Relaxed structures from a DFT study of Zr on Si's site in Si2CN4 (Aea2)

They can include metastable forms and reference structures, such as a clean host or a free molecule. Learned potentials proposed many of the starting structures, and made any amorphous part.

A periodic cell (C24N96Si47Zr), relaxed in r2SCAN with forces of up to 0.15 eV/Å left:
168
Lattice="0 -13.9259 0 0 0 -14.5487 10.9346 -6.963 -7.2743" pbc="T T T"
C 10.711 -7.293 -21.354
N 10.43 -20.071 -21.084
N 10.106 -16.797 -20.976
Si 7.635 -18.088 -19.367
Si 8.764 -9.79 -19.415
Si 10.32 -16.653 -19.299
N 8.415 -8.157 -19.189
C 8.179 -6.975 -19.162
N 7.937 -5.798 -19.078
C 10.908 -13.914 -18.905
N 10.644 -15.084 -18.789
N 7.537 -10.746 -18.662
N 10.276 -10.149 -18.663
N 8.832 -17.132 -18.582
Si 7.698 -11.133 -16.993
Si 4.948 -9.829 -16.98
Si 10.422 -9.781 -16.984
Si 5.973 -4.191 -16.955
Si 8.678 -16.774 -16.916
C 10.924 -20.88 -16.76
N 8.084 -12.76 -16.75
C 8.172 -13.962 -16.71
N 5.302 -8.207 -16.681
N 10.783 -8.152 -16.725
C 5.443 -7.01 -16.727
N 5.579 -5.814 -16.711
N 8.255 -15.163 -16.61
N 7.485 -17.783 -16.192
N 10.223 -17.105 -16.217
N 6.179 -10.794 -16.241
N 3.433 -10.222 -16.246
N 8.908 -10.159 -16.235
N 4.765 -3.222 -16.201
Si 6.03 -11.144 -14.561
Si 3.281 -9.887 -14.56
Si 8.752 -9.81 -14.556
Si 7.649 -18.114 -14.518
Si 4.92 -16.78 -14.531
Si 10.388 -16.756 -14.545
Zr 0.289 -11.345 -14.487
Si 2.241 -4.271 -14.531
N 5.275 -15.149 -14.274
N 10.746 -15.13 -14.259
C 5.466 -13.96 -14.31
C 10.931 -13.94 -14.313
N 5.653 -12.768 -14.286
N 2.818 -8.28 -14.287
N 8.368 -8.189 -14.288
C 2.773 -7.075 -14.315
C 8.194 -6.997 -14.282
N 2.732 -5.869 -14.282
N 0.12 -1.463 -14.326
N 8.02 -5.806 -14.209
N 6.142 -17.735 -13.769
N 8.87 -17.127 -13.802
N 2.148 -10.9 -13.769
N 7.543 -10.789 -13.81
N 4.822 -10.16 -13.825
N 10.263 -10.162 -13.801
N 0.698 -4.027 -13.789
N 3.406 -3.227 -13.786
Si 8.724 -16.765 -12.129
Si 2.212 -11.115 -12.082
Si 7.684 -11.126 -12.129
Si 4.949 -9.79 -12.149
Si 10.426 -9.816 -12.123
Si 0.564 -4.19 -12.084
Si 5.996 -4.157 -12.093
Si 3.274 -2.814 -12.123
N 2.92 -15.105 -11.898
C 8.203 -13.946 -11.871
N 5.322 -8.163 -11.895
C 5.467 -6.967 -11.878
N 8.354 -15.142 -11.835
C 2.722 -13.919 -11.819
N 8.05 -12.751 -11.842
N 10.832 -8.2 -11.847
N 5.612 -5.773 -11.796
N 2.52 -12.736 -11.681
N 0.238 -5.781 -11.655
N 10.247 -17.129 -11.418
N 6.165 -10.755 -11.391
N 0.653 -10.72 -11.407
N 8.903 -10.156 -11.38
N 3.436 -10.129 -11.378
N 2.068 -3.768 -11.356
N 4.787 -3.169 -11.361
N 7.521 -17.732 -11.348
Si 7.669 -18.124 -9.675
Si 10.423 -16.839 -9.74
Si 4.945 -16.732 -9.687
Si 0.506 -11.095 -9.716
Si 6.007 -11.098 -9.713
Si 3.275 -9.764 -9.707
Si 8.78 -9.826 -9.697
Si 2.224 -4.132 -9.684
C 5.473 -13.912 -9.461
N 0.128 -12.72 -9.46
C 2.761 -6.945 -9.453
N 10.801 -15.24 -9.376
N 5.279 -15.099 -9.443
N 5.667 -12.723 -9.418
N 8.552 -8.178 -9.387
N 2.919 -8.14 -9.434
C 8.246 -7.013 -9.441
N 2.607 -5.751 -9.409
N 7.948 -5.845 -9.435
N 2.031 -10.723 -8.981
N 7.511 -10.725 -8.958
N 10.255 -10.317 -8.951
N 4.788 -10.137 -8.965
N 6.173 -17.685 -8.925
N 8.957 -17.254 -8.887
N 0.704 -3.777 -8.949
N 3.436 -3.163 -8.932
Si 8.629 -16.67 -7.274
N 7.996 -15.111 -7.323
Si 2.202 -11.096 -7.308
Si 7.672 -11.097 -7.288
Si 10.459 -9.985 -7.28
Si 4.948 -9.772 -7.294
Si 0.546 -4.158 -7.281
Si 5.979 -4.132 -7.251
Si 3.264 -2.805 -7.259
C 8.034 -13.913 -7.186
C 2.73 -13.917 -7.058
N 2.595 -12.72 -7.071
N 2.865 -15.113 -6.987
N 8.054 -12.721 -7.016
N 5.33 -8.149 -7.029
C 5.456 -6.951 -7.048
N 0.183 -5.787 -7.031
N 5.581 -5.753 -7.009
N 0.687 -10.76 -6.55
N 3.429 -10.13 -6.564
N 7.49 -17.711 -6.493
N 6.166 -10.735 -6.536
N 8.918 -10.179 -6.535
N 2.056 -3.796 -6.527
N 4.773 -3.154 -6.5
Si 0.546 -11.139 -4.88
Si 6.024 -11.112 -4.864
Si 3.288 -9.805 -4.883
Si 2.213 -4.178 -4.86
Si 4.917 -16.745 -4.816
C 5.468 -13.932 -4.601
N 0.159 -12.766 -4.626
N 5.671 -12.745 -4.622
N 2.891 -8.192 -4.578
C 2.751 -6.996 -4.628
N 2.61 -5.8 -4.617
C 0.027 -0.038 -4.629
N 5.264 -15.118 -4.521
N 2.095 -10.818 -4.178
N 6.122 -17.723 -4.073
N 4.798 -10.157 -4.116
N 0.694 -3.85 -4.109
N 3.405 -3.207 -4.081
Si 2.249 -11.19 -2.506
Si 0.558 -4.262 -2.447
Si 3.245 -2.893 -2.398
C 2.742 -14.011 -2.195
N 2.648 -12.808 -2.213
C 0.042 -7.088 -2.203
N 0.222 -5.9 -2.241
N 2.832 -15.208 -2.105
N 0.695 -10.92 -1.874
N 2.055 -3.902 -1.662

A periodic cell (C24N96Si47Zr, charge -3, atomic moments summing to 0.6 μB), relaxed in r2SCAN:
168
Lattice="0 -13.9259 0 0 0 -14.5487 10.9346 -6.963 -7.2743" pbc="T T T"
N 10.773 -8.295 -21.23
N 10.157 -17.297 -21.04
Si 7.654 -18.11 -19.426
Si 10.415 -16.856 -19.447
Si 8.762 -9.832 -19.422
N 10.726 -15.191 -19.202
C 8.168 -7.023 -19.199
N 7.948 -5.835 -19.194
N 8.344 -8.214 -19.127
N 8.881 -17.184 -18.641
N 7.52 -10.778 -18.645
N 10.246 -10.237 -18.648
Si 8.74 -16.78 -16.992
Si 7.676 -11.116 -16.97
Si 4.935 -9.771 -16.961
Si 10.413 -9.801 -17.005
Si 5.976 -4.116 -16.981
N 10.76 -8.169 -16.755
N 8.382 -15.136 -16.747
C 8.204 -13.944 -16.746
N 8.023 -12.751 -16.685
N 5.306 -8.134 -16.721
C 5.449 -6.938 -16.739
N 5.593 -5.74 -16.703
N 7.49 -17.701 -16.226
N 10.249 -17.136 -16.231
N 6.171 -10.725 -16.217
N 8.901 -10.152 -16.226
N 3.43 -10.141 -16.228
N 4.769 -3.128 -16.244
Si 10.391 -16.751 -14.568
Si 4.881 -16.688 -14.557
Zr 0.528 -11.94 -14.558
Si 8.752 -9.756 -14.562
Si 2.213 -4.161 -14.555
Si 7.623 -18.037 -14.547
Si 6.01 -11.046 -14.527
Si 3.256 -9.816 -14.514
C 2.798 -6.965 -14.38
N 2.742 -5.758 -14.388
N 5.257 -15.052 -14.334
N 10.746 -15.108 -14.331
C 5.436 -13.86 -14.311
C 10.908 -13.915 -14.328
N 5.641 -12.672 -14.253
N 2.878 -8.164 -14.329
N 8.386 -8.121 -14.325
C 8.172 -6.933 -14.322
N 7.956 -5.748 -14.26
C 0.292 -14.036 -14.003
N 6.12 -17.635 -13.809
N 8.866 -17.088 -13.824
N 7.545 -10.714 -13.799
N 10.262 -10.107 -13.8
N 4.851 -10.015 -13.808
N 0.668 -3.968 -13.836
N 3.389 -3.143 -13.823
N 2.203 -10.812 -13.73
N 1.236 -13.452 -13.216
Si 8.697 -16.698 -12.154
C 2.216 -13.801 -12.24
Si 3.112 -2.618 -12.162
Si 2.296 -11.214 -12.096
Si 7.682 -11.041 -12.115
Si 4.931 -9.7 -12.116
Si 10.417 -9.746 -12.12
Si 0.552 -4.228 -12.141
Si 5.907 -4.028 -12.128
N 2.521 -15.061 -11.995
N 8.293 -15.065 -11.952
C 10.929 -20.846 -11.895
C 8.175 -13.866 -11.916
N 10.819 -8.122 -11.878
C 0.002 -7.043 -11.892
C 5.416 -6.859 -11.876
N 8.059 -12.668 -11.829
N 5.312 -8.061 -11.84
N 0.203 -5.852 -11.784
N 5.523 -5.656 -11.848
N 2.769 -12.761 -11.617
N 7.46 -17.644 -11.4
N 10.215 -17.024 -11.422
N 0.721 -10.771 -11.364
N 6.179 -10.653 -11.377
N 8.906 -10.085 -11.365
N 2.054 -3.818 -11.395
N 4.708 -3.021 -11.416
N 3.446 -10.075 -11.348
Si 7.613 -18.022 -9.726
Si 4.871 -16.652 -9.737
Si 10.377 -16.741 -9.71
Si 0.564 -11.131 -9.716
Si 6.007 -11.056 -9.715
Si 3.278 -9.761 -9.692
Si 8.754 -9.746 -9.671
Si 2.2 -4.133 -9.727
C 5.427 -13.862 -9.464
C 10.895 -13.904 -9.47
N 5.657 -12.682 -9.475
N 8.339 -8.12 -9.454
C 8.153 -6.929 -9.484
N 7.949 -5.739 -9.473
C 0.019 -0.015 -9.466
N 10.673 -15.086 -9.448
N 5.236 -15.048 -9.357
N 0.182 -12.749 -9.358
N 2.913 -8.135 -9.352
C 2.748 -6.942 -9.41
N 2.586 -5.748 -9.386
N 6.093 -17.649 -8.992
N 8.85 -17.108 -8.97
N 7.522 -10.723 -8.952
N 3.385 -3.143 -8.956
N 2.055 -10.72 -8.93
N 4.8 -10.103 -8.935
N 10.257 -10.11 -8.934
N 0.687 -3.789 -8.948
Si 8.748 -16.824 -7.262
Si 7.666 -11.155 -7.288
Si 2.202 -11.077 -7.265
Si 4.959 -9.766 -7.265
Si 0.526 -4.135 -7.278
Si 5.945 -4.113 -7.322
Si 3.232 -2.793 -7.287
Si 10.431 -9.766 -7.209
C 8.162 -13.995 -7.076
N 7.918 -12.811 -7.086
C 5.434 -6.943 -7.066
N 5.515 -5.741 -7.112
N 8.387 -15.174 -7.013
N 2.829 -15.102 -6.996
C 2.706 -13.901 -7.024
N 2.58 -12.704 -6.973
N 5.345 -8.144 -6.961
N 0.13 -5.756 -6.989
N 7.444 -17.731 -6.547
N 6.155 -10.759 -6.522
N 0.685 -10.716 -6.516
N 8.892 -10.261 -6.517
N 3.435 -10.111 -6.532
N 2.038 -3.784 -6.524
N 4.745 -3.15 -6.538
Si 4.93 -16.738 -4.863
Si 3.284 -9.779 -4.855
Si 0.52 -11.056 -4.831
Si 6.006 -11.1 -4.845
Si 2.194 -4.132 -4.847
N 5.321 -15.112 -4.608
C 5.452 -13.914 -4.616
N 0.102 -12.684 -4.592
N 5.577 -12.716 -4.561
N 2.882 -8.153 -4.579
C 2.729 -6.957 -4.611
N 2.574 -5.761 -4.586
N 6.137 -17.715 -4.115
N 2.092 -10.785 -4.147
N 4.8 -10.112 -4.1
N 0.685 -3.768 -4.099
N 3.412 -3.157 -4.112
Si 2.173 -11.065 -2.432
Si 0.521 -4.117 -2.409
Si 3.246 -2.787 -2.434
N 2.889 -15.071 -2.232
N 0.175 -5.752 -2.172
C 2.663 -13.892 -2.125
N 2.437 -12.709 -1.972
N 0.644 -10.765 -1.863
N 2.046 -3.761 -1.689

A periodic cell (C24N96Si47Zr, charge -1, atomic moments summing to 0.6 μB), relaxed in r2SCAN with forces of up to 0.10 eV/Å left:
168
Lattice="0 -13.9259 0 0 0 -14.5487 10.9346 -6.963 -7.2743" pbc="T T T"
N 10.123 -16.85 -20.981
Si 7.654 -18.068 -19.374
Si 8.761 -9.77 -19.423
Si 10.332 -16.648 -19.33
N 8.382 -8.146 -19.167
C 8.193 -6.954 -19.151
N 7.994 -5.769 -19.06
C 10.911 -13.894 -18.964
N 10.652 -15.064 -18.824
N 7.547 -10.745 -18.667
N 10.27 -10.13 -18.662
N 8.837 -17.097 -18.586
Si 7.71 -11.119 -16.995
Si 4.959 -9.827 -16.992
Si 10.421 -9.764 -16.987
Si 5.986 -4.186 -16.959
Si 8.691 -16.753 -16.923
N 8.146 -12.74 -16.767
C 8.2 -13.945 -16.708
N 5.354 -8.207 -16.719
N 10.789 -8.137 -16.722
C 5.477 -7.008 -16.741
N 5.604 -5.81 -16.703
N 8.255 -15.146 -16.588
N 3.448 -10.197 -16.258
N 7.497 -17.762 -16.199
N 10.234 -17.096 -16.222
N 6.188 -10.796 -16.247
N 8.91 -10.134 -16.233
N 4.772 -3.218 -16.213
Si 6.032 -11.123 -14.562
Si 3.281 -9.855 -14.569
Si 8.755 -9.792 -14.553
Si 7.659 -18.093 -14.526
Si 4.931 -16.759 -14.546
Si 10.4 -16.753 -14.548
Zr 0.248 -11.545 -14.469
Si 2.237 -4.22 -14.529
N 2.91 -8.209 -14.358
N 5.32 -15.135 -14.301
N 10.769 -15.126 -14.272
C 5.484 -13.941 -14.319
N 5.656 -12.748 -14.279
N 8.371 -8.172 -14.27
C 2.802 -7.013 -14.324
C 8.204 -6.979 -14.281
N 2.711 -5.809 -14.23
N 8.038 -5.786 -14.228
N 0.043 -1.336 -14.243
N 6.147 -17.723 -13.786
N 8.881 -17.111 -13.804
N 2.16 -10.833 -13.79
N 7.552 -10.778 -13.813
N 10.267 -10.15 -13.801
N 4.842 -10.123 -13.834
N 0.702 -3.927 -13.801
N 3.414 -3.176 -13.798
Si 4.949 -9.787 -12.151
Si 8.745 -16.756 -12.124
Si 2.209 -11.101 -12.138
Si 7.691 -11.115 -12.131
Si 10.432 -9.811 -12.119
Si 0.56 -4.15 -12.109
Si 5.999 -4.147 -12.111
Si 3.283 -2.787 -12.127
N 2.99 -15.079 -11.858
N 8.388 -15.125 -11.854
C 8.226 -13.932 -11.882
N 5.333 -8.163 -11.867
C 5.478 -6.967 -11.888
C 2.75 -13.896 -11.812
N 8.068 -12.736 -11.849
N 10.844 -8.197 -11.846
N 5.624 -5.771 -11.846
N 2.513 -12.72 -11.692
N 0.237 -5.759 -11.744
N 7.514 -17.701 -11.369
N 10.258 -17.133 -11.406
N 6.171 -10.756 -11.394
N 0.66 -10.706 -11.411
N 3.44 -10.13 -11.38
N 8.908 -10.143 -11.382
N 2.06 -3.735 -11.368
N 4.787 -3.179 -11.365
Si 7.668 -18.107 -9.7
Si 10.449 -16.87 -9.705
Si 4.947 -16.742 -9.694
Si 0.522 -11.08 -9.729
Si 6.019 -11.107 -9.718
Si 3.285 -9.769 -9.716
Si 8.779 -9.811 -9.697
Si 2.217 -4.124 -9.704
N 7.91 -5.844 -9.568
C 0.001 -13.903 -9.484
C 5.48 -13.923 -9.469
N 0.145 -12.707 -9.455
C 8.204 -7.008 -9.497
C 2.767 -6.945 -9.473
N 2.579 -5.754 -9.462
N 10.829 -15.242 -9.396
N 5.291 -15.112 -9.441
N 5.67 -12.733 -9.434
N 8.488 -8.177 -9.392
N 2.953 -8.135 -9.428
N 2.04 -10.714 -8.976
N 7.527 -10.743 -8.964
N 10.269 -10.252 -8.95
N 4.798 -10.147 -8.971
N 0.703 -3.767 -8.954
N 6.168 -17.699 -8.935
N 8.929 -17.218 -8.924
N 3.436 -3.176 -8.939
Si 8.67 -16.692 -7.28
N 8.044 -15.114 -7.3
Si 2.21 -11.094 -7.306
Si 7.696 -11.106 -7.29
Si 10.461 -9.871 -7.276
Si 4.964 -9.784 -7.3
Si 0.544 -4.149 -7.286
Si 5.993 -4.136 -7.259
Si 3.266 -2.813 -7.267
C 8.076 -13.917 -7.171
N 9.77 -20.101 -7.113
C 2.736 -13.92 -7.069
N 2.592 -12.724 -7.073
C 5.479 -6.962 -7.053
N 2.879 -15.116 -7.009
N 8.091 -12.721 -7.004
N 5.346 -8.16 -7.031
C 10.376 -7.223 -7.036
C 0.004 -6.971 -7.047
N 0.176 -5.777 -7.038
N 5.607 -5.764 -7.016
N 3.446 -10.136 -6.566
N 7.487 -17.696 -6.495
N 0.696 -10.755 -6.547
N 6.178 -10.752 -6.547
N 8.916 -10.152 -6.542
N 2.052 -3.792 -6.526
N 4.772 -3.171 -6.508
Si 0.559 -11.129 -4.868
Si 6.039 -11.119 -4.872
Si 3.302 -9.811 -4.885
Si 2.212 -4.178 -4.856
Si 4.925 -16.755 -4.826
C 5.484 -13.939 -4.611
N 0.191 -12.767 -4.642
N 5.686 -12.751 -4.617
N 2.926 -8.188 -4.598
C 2.766 -6.995 -4.637
N 2.609 -5.8 -4.618
C 0.048 -0.036 -4.634
N 5.285 -15.127 -4.548
N 2.11 -10.812 -4.177
N 6.131 -17.73 -4.08
N 4.815 -10.165 -4.128
N 0.693 -3.854 -4.103
N 3.408 -3.201 -4.091
Si 2.256 -11.184 -2.493
Si 0.547 -4.253 -2.428
Si 3.249 -2.883 -2.406
C 2.785 -14 -2.21
N 2.727 -12.798 -2.241
C 0.04 -7.084 -2.185
N 0.184 -5.885 -2.196
N 2.839 -15.202 -2.11
N 0.712 -10.958 -1.871
N 2.061 -3.891 -1.669

A periodic cell (C24N96Si47Zr, charge -3, atomic moments summing to 0.6 μB), relaxed in r2SCAN:
168
Lattice="0 -13.9259 0 0 0 -14.5487 10.9346 -6.963 -7.2743" pbc="T T T"
N 10.227 -17.265 -21.061
Si 10.394 -16.853 -19.459
Si 7.633 -18.12 -19.382
Si 8.752 -9.85 -19.427
N 8.42 -8.198 -19.256
N 10.727 -15.195 -19.177
C 8.165 -7.019 -19.196
N 7.893 -5.848 -19.073
N 10.252 -10.229 -18.654
N 8.887 -17.195 -18.63
N 7.513 -10.76 -18.649
Si 8.737 -16.762 -16.98
Si 7.646 -11.098 -16.965
Si 10.39 -9.804 -16.988
Si 4.936 -9.723 -16.973
Si 5.952 -4.083 -16.951
N 8.418 -15.113 -16.762
C 8.197 -13.926 -16.757
N 10.75 -8.162 -16.781
N 5.318 -8.094 -16.753
N 7.997 -12.738 -16.71
C 5.462 -6.9 -16.736
N 5.614 -5.709 -16.665
N 7.493 -17.681 -16.225
N 10.248 -17.125 -16.21
N 6.173 -10.658 -16.242
N 3.43 -10.069 -16.246
N 8.887 -10.149 -16.223
N 4.753 -3.127 -16.233
C 3.172 -13.809 -15.94
C 4.46 -13.734 -14.939
N 4.934 -12.535 -14.686
Zr 0.69 -11.896 -14.711
Si 4.848 -16.486 -14.593
Si 5.825 -11.172 -14.6
Si 2.255 -4.161 -14.567
Si 7.583 -18.02 -14.548
Si 10.393 -16.769 -14.534
N 4.993 -14.849 -14.469
Si 3.272 -9.788 -14.535
Si 8.648 -9.806 -14.547
C 2.793 -6.963 -14.388
N 2.805 -5.754 -14.434
N 10.743 -15.124 -14.29
C 10.914 -13.93 -14.31
N 2.794 -8.163 -14.288
N 8.272 -8.156 -14.298
C 8.056 -6.962 -14.311
N 7.835 -5.771 -14.272
N -0.001 -1.496 -14.13
N 6.116 -17.48 -13.812
N 8.879 -17.149 -13.808
N 7.448 -10.843 -13.836
N 10.191 -10.143 -13.796
N 4.843 -9.954 -13.802
N 0.693 -4.054 -13.8
N 3.384 -3.141 -13.771
N 2.192 -10.787 -13.71
Si 5.941 -4.023 -12.174
Si 8.717 -16.758 -12.141
Si 2.266 -11.063 -12.075
Si 7.615 -11.126 -12.149
Si 10.37 -9.798 -12.115
Si 4.947 -9.672 -12.126
Si 0.553 -4.264 -12.097
Si 3.221 -2.769 -12.118
N 5.503 -5.657 -12.005
N 8.326 -15.128 -11.919
C 8.129 -13.941 -11.897
C 10.909 -6.975 -11.882
C 5.418 -6.855 -11.909
N 2.802 -15.094 -11.769
C 2.723 -13.888 -11.778
N 7.937 -12.752 -11.801
N 10.735 -8.17 -11.848
N 5.324 -8.052 -11.751
C 0.011 -7.054 -11.828
N 2.62 -12.69 -11.677
N 0.228 -5.868 -11.675
N 7.471 -17.699 -11.392
N 10.237 -17.086 -11.412
N 6.136 -10.685 -11.374
N 8.858 -10.178 -11.377
N 2.046 -3.796 -11.355
N 4.747 -3.091 -11.354
N 0.712 -10.763 -11.35
N 3.45 -10.05 -11.323
Si 7.619 -18.123 -9.727
Si 10.384 -16.781 -9.71
Si 4.918 -16.707 -9.68
Si 0.548 -11.11 -9.686
Si 5.97 -11.079 -9.714
Si 8.725 -9.853 -9.684
Si 3.276 -9.735 -9.657
Si 2.197 -4.116 -9.677
N 7.822 -5.878 -9.585
C 5.415 -13.893 -9.454
N 5.522 -12.694 -9.487
C 8.128 -7.041 -9.502
C 0.009 -0.009 -9.476
N 5.301 -15.091 -9.353
N 10.576 -15.11 -9.44
N 0.201 -12.746 -9.383
N 8.411 -8.212 -9.387
C 2.745 -6.924 -9.385
N 2.601 -5.728 -9.367
N 2.891 -8.119 -9.329
N 8.88 -17.245 -8.965
N 6.122 -17.704 -8.946
N 7.486 -10.802 -8.945
N 2.056 -10.72 -8.927
N 10.214 -10.296 -8.941
N 4.794 -10.097 -8.924
N 0.679 -3.772 -8.926
N 3.399 -3.133 -8.928
Si 8.781 -16.897 -7.266
Si 7.632 -11.225 -7.278
Si 2.216 -11.069 -7.25
Si 10.428 -10.005 -7.252
Si 0.503 -4.133 -7.251
Si 5.96 -4.133 -7.264
Si 4.958 -9.769 -7.249
Si 3.24 -2.79 -7.25
N 9.941 -20.168 -7.13
N 8.34 -15.243 -7.098
C 8.133 -14.062 -7.103
N 7.907 -12.87 -7.063
N 2.869 -15.089 -6.989
C 2.742 -13.891 -7.023
N 2.618 -12.693 -7.004
N 5.382 -8.159 -6.951
C 10.439 -7.34 -7.013
C 5.449 -6.955 -7.026
N 0.153 -5.772 -7
N 5.51 -5.753 -7.041
N 7.473 -17.776 -6.514
N 6.141 -10.785 -6.517
N 0.699 -10.739 -6.503
N 8.889 -10.323 -6.524
N 3.428 -10.082 -6.523
N 2.018 -3.752 -6.501
N 4.751 -3.157 -6.502
Si 4.913 -16.703 -4.82
Si 0.558 -11.115 -4.811
Si 5.984 -11.082 -4.827
Si 3.258 -9.764 -4.833
Si 2.217 -4.087 -4.812
N 5.363 -15.084 -4.621
C 5.453 -13.884 -4.588
N 0.122 -12.743 -4.61
N 2.805 -8.135 -4.58
C 2.736 -6.927 -4.608
N 2.666 -5.718 -4.59
N 5.553 -12.684 -4.511
N 6.123 -17.694 -4.091
N 2.134 -10.856 -4.135
N 4.799 -10.053 -4.119
N 0.668 -3.805 -4.105
N 3.377 -3.042 -4.073
Si 2.263 -11.198 -2.387
Si 0.575 -4.179 -2.425
Si 3.238 -2.595 -2.359
C 0.003 -6.998 -2.201
N 0.361 -5.843 -2.19
N 2.923 -14.935 -2.004
N 0.712 -10.738 -1.875
N 2.037 -3.689 -1.667
N 2.387 -12.694 -1.621

A periodic cell (C12N48Si23Zr, charge -3, atomic moments summing to 0.7 μB), relaxed in r2SCAN with forces of up to 0.21 eV/Å left:
84
Lattice="10.9346 0 0 5.4673 -6.963 -7.2743 5.4673 6.963 -7.2743" pbc="T T T"
C 16.353 0.028 -14.346
N 13.825 -1.188 -12.002
N 19.411 -1.137 -11.955
C 13.628 -0.004 -11.87
C 19.212 0.053 -11.934
N 19.03 1.241 -11.867
N 13.402 1.173 -11.692
Si 7.796 -4.243 -9.865
Si 13.241 -4.13 -9.677
Si 10.441 -2.83 -9.723
Si 16.096 -2.803 -9.665
Si 16.953 2.563 -9.687
Si 11.45 2.844 -9.727
Si 14.26 4.108 -9.706
Si 8.666 4.135 -9.626
N 10.705 -1.17 -9.485
C 10.912 0.016 -9.489
N 11.127 1.204 -9.448
N 17.155 -4.154 -9.318
N 16.746 0.973 -9.343
N 16.679 -1.352 -9.2
N 11.712 -3.729 -8.955
N 8.97 -3.308 -9.012
N 12.958 3.236 -8.98
N 15.714 3.582 -8.976
N 10.229 3.783 -8.957
N 14.501 -3.227 -8.897
C 17.175 -0.181 -8.856
N 7.484 3.161 -8.945
C 7.461 -0.177 -7.752
Si 8.646 -2.795 -7.354
N 7.92 -1.347 -7.391
N 13.407 -1.116 -7.394
Zr 5.749 -4.227 -7.31
Si 11.456 -4.08 -7.279
Si 14.126 -2.656 -7.289
N 7.929 0.956 -7.253
Si 7.668 2.575 -7.326
Si 13.147 2.891 -7.305
Si 15.964 4.001 -7.331
Si 10.365 4.131 -7.283
C 13.487 0.078 -7.232
N 11.113 -5.745 -7.062
N 5.558 5.574 -7.105
N 13.536 1.266 -7.03
N 10.661 5.802 -7.039
C 16.053 6.716 -7.024
N 15.707 -6.066 -6.895
N 10.25 -3.082 -6.57
N 14.406 3.823 -6.598
N 7.669 -3.935 -6.519
N 12.967 -3.713 -6.513
N 6.181 3.026 -6.511
N 11.646 3.245 -6.549
N 8.892 3.637 -6.537
N 15.54 -2.706 -6.375
Si 7.664 -4.157 -4.865
Si 10.403 -2.827 -4.866
Si 11.51 2.862 -4.864
Si 8.787 4.135 -4.884
Si 14.29 4.189 -4.931
Si 13.118 -4.104 -4.84
Si 6.08 2.817 -4.835
Si 4.854 -2.665 -4.729
C 10.973 0.003 -4.658
N 11.139 1.198 -4.71
N 10.827 -1.197 -4.547
N 5.732 1.214 -4.435
C 5.488 0.045 -4.331
N 13.09 3.194 -4.242
N 11.575 -3.879 -4.113
N 6.108 -3.747 -4.138
N 8.879 -3.163 -4.11
N 5.243 -1.122 -4.126
N 7.587 3.199 -4.074
N 4.856 3.82 -4.144
N 10.308 3.859 -4.129
N 3.343 -3.113 -4.029
N 2.924 1.12 -2.569
C 2.881 -0.048 -2.284
C 8.308 -0.011 -2.176
N 8.046 1.167 -2.19
N 8.564 -1.191 -2.113
N 2.858 -1.214 -1.966

A periodic cell (C12N48Si23Zr, charge -1, atomic moments summing to 0.6 μB), relaxed in r2SCAN with forces of up to 0.24 eV/Å left:
84
Lattice="10.9346 0 0 5.4673 -6.963 -7.2743 5.4673 6.963 -7.2743" pbc="T T T"
C 16.344 0.059 -14.363
C 10.974 -0.097 -14.051
N 11.042 0.731 -13.106
N 19.287 -1.183 -11.899
N 13.826 -1.125 -11.918
C 19.117 0.01 -11.938
N 18.92 1.197 -11.918
C 13.7 0.069 -11.784
N 13.606 1.26 -11.581
Si 7.7 -4.201 -9.791
Si 13.14 -4.119 -9.719
Si 15.937 -2.912 -9.713
Si 10.379 -2.776 -9.724
Si 16.922 2.737 -9.735
Si 11.453 2.872 -9.735
Si 8.675 4.115 -9.682
Si 14.23 4.167 -9.712
N 10.67 -1.132 -9.469
C 16.465 -0.105 -9.473
C 10.887 0.054 -9.507
N 16.579 1.095 -9.523
N 11.092 1.242 -9.466
N 16.357 -1.302 -9.362
N 17.09 -4.014 -9.146
N 11.634 -3.706 -8.975
N 8.876 -3.203 -8.981
N 7.502 3.082 -8.958
N 12.962 3.246 -8.984
N 15.702 3.671 -8.978
N 10.222 3.816 -8.97
N 14.407 -3.238 -8.945
Si 11.448 -4.082 -7.303
Si 8.699 -2.881 -7.288
Si 14.144 -2.736 -7.304
N 13.571 -1.145 -7.277
Si 7.674 2.765 -7.273
Si 13.135 2.884 -7.311
Si 15.914 4.145 -7.332
Si 10.38 4.186 -7.301
N 16.335 5.74 -7.288
C 13.541 0.057 -7.176
N 11.036 -5.709 -7.073
Zr 5.788 -4.634 -7.135
N 10.712 5.827 -7.05
N 8.196 -1.269 -7.024
C 8.151 -0.062 -7.033
N 8.098 1.147 -6.979
N 13.491 1.254 -7.035
N 10.264 -3.083 -6.56
N 11.624 3.252 -6.56
N 8.872 3.793 -6.55
N 14.38 3.821 -6.582
N 7.651 -3.969 -6.506
N 12.96 -3.753 -6.548
N 15.593 -2.998 -6.474
N 6.156 3.128 -6.541
Si 13.117 -4.132 -4.876
Si 10.416 -2.771 -4.869
Si 6.019 2.852 -4.856
Si 11.478 2.866 -4.886
Si 8.741 4.205 -4.877
Si 14.226 4.169 -4.913
Si 7.707 -4.13 -4.818
Si 4.874 -2.736 -4.822
C 10.96 0.038 -4.656
N 11.055 1.239 -4.677
N 10.867 -1.165 -4.586
C 5.425 0.057 -4.509
N 5.701 1.228 -4.525
N 5.143 -1.113 -4.421
N 13.032 3.166 -4.194
N 11.596 -3.799 -4.127
N 6.157 -3.695 -4.131
N 3.381 -3.192 -4.074
N 8.893 -3.081 -4.122
N 7.532 3.237 -4.113
N 4.795 3.825 -4.131
N 10.258 3.843 -4.145
N 2.768 1.155 -2.328
C 2.753 -0.048 -2.241
C 8.223 0.019 -2.187
N 7.973 1.2 -2.189
N 2.757 -1.248 -2.1
N 8.462 -1.159 -2.128
